6H-BaRuO3 in P63/mmc was studied in DFT-PBEsol, where its DOS near EF (about ±0.4 eV) equals 0.650 states/eV per atom.
Within DFT-HSE06, the (110) surface plane of AgPd2Ca3 in P4/mmm (10.0 Å thin film) (remark: doubtful: it includes the strain energy of another functional's geometry) is found to have a surface energy σ of 0.64 J m-2.
A neutral tellurium vacancy (site 2 of 2) in SrBaTe2 in R3m (28-atom simulation cell) was studied in DFT-HSE06 (remark: doubtful: the step to a band edge, which was taken from another method's bands, may not hold here), where its computed largest Eg near the Fermi energy equals 2.196 eV.
Within evGW0@r2SCAN, K substituting for Na in NaLiZnO2 in P3m1 (1 in 9) is found to have a computed largest Eg near the Fermi energy of 3.739 eV and a computed E_LUMO − E_HOMO of 3.739 eV.
Within DFT-PBEsol, the (101) surface plane of Al3Ni2Ru in P4/mmm (8.4 Å thin film) is found to have a DOS near EF (about ±0.2 eV) of 0.571 states/eV per atom.
Y2Sc2Ag3Hg5 in P1 was studied in DFT-PBEsol, where its ΔEf equals -0.38 eV atom⁻¹.
A neutral molybdenum-on-tantalum antisite (site 3 of 4) in MoTa5N6 in P-6 (36-atom simulation cell) was studied in DFT-HSE06, where its DOS near EF (about ±0.4 eV) equals 0.255 states/eV per atom.
An iron-on-nickel substitution in Al6Cu3Ni2Co in Cmmm (substitution level 1/4) was studied in DFT-HSE06 (remark: doubtful), where its substitutional energy equals 1.16 eV.
SnS in P212121 was studied in DFT-PBEsol, where its mean atomic volume equals 24.0 Å³ per atom. Measurements on SnS (Pnma) find a volume of 24.19 Å³/atom (diffraction).
Within optB86b-vdW+SOC, the (101) surface plane of Au3TiMg2 in P4/mmm (6.0 Å thin film) (remark: doubtful: it includes the strain energy of another functional's geometry) is found to have a surface energy σ of 1.43 J m-2.
Within DFT-HSE06, Al2InP2As in Cm is found to have a computed largest Eg near the Fermi energy of 2.192 eV and a computed E_LUMO − E_HOMO of 2.192 eV.
Within r2SCAN-L, Cr2Sc2CSi2 in C2/m is found to have a DOS near EF (about ±0.2 eV) of 0.367 states/eV per atom.
Within DFT-r2SCAN, S substituting for P in B2NP in Pmc21 (1 in 16) is found to have a substitutional energy of 1.65 eV.
Within HSE12s, Zn2AgAu2Ca in P-3m1 is found to have a computed band gap of 0.00 eV.
Within optB88-vdW, Cd substituting for Ga (site 2 of 3) in Ca2PtPd3Ga4 in C222 (1 in 12) (remark: doubtful: it includes the strain energy of another functional's geometry) is found to have a substitutional energy of 0.48 eV.
Cr2InSc3O12 in Amm2 was studied in DFT-r2SCAN, where its ΔEf equals -2.56 eV atom⁻¹.